CrV3O6 (P1), neutral V vacancy
functional: r²SCAN+U
net magnetic moment of the vacancy supercell relative to the pristine supercell: 1 μB

orthorhombic Eu2Te5 (Cmcm, #63)
functional: r²SCAN+rVV10
equilibrium crystal shape (ECS) elongation: 1.01
flatness of the Wulff construction: 2.79
Wulff area fraction of the main facet family: 56 %
Wulff-shape surface energy Σγ_hkl A_hkl/ΣA_hkl: 0.34 J m⁻²
E_form (5 nm NP): -1.027 eV/atom
Wulff crystal sphericity: 0.77

trigonal Ca2Bi2Se5 (P-3m1, #164)
functional: HSE06+D3
formation enthalpy: -1.25 eV/atom

hexagonal PrRuSnH2 (P63/mmc, #194)
functional: r²SCAN
remark: 4f moments left out
total magnetic moment per atom: 0.00 μ_B/atom

tetragonal Li2InAlS4 (I-4, #82)
functional: r²SCAN+rVV10
volume per atom: 21.0 A^3/atom

monoclinic Zr15NiSi16 (Cm, #8), Ni in dilute solid solution
functional: r²SCAN
remark: with the Ni on Si
solution energy E_sol of the solute: -0.44 eV
dissolution energy per dopant atom at saturation: 0.47 eV
impurity relaxation volume Ω_rel: -0.3 Å3
binding energy of the impurity-vacancy pair: -0.72 eV

B2 RhGa (Pm-3m, #221)
functional: r²SCAN
volume per atom: 13.6 A^3/atom
measured: volume 13.55 Å³/atom (diffraction)

Ta4NiAl (P4/mcc), (332) surface, no spin
functional: r²SCAN
work function: 4.37 eV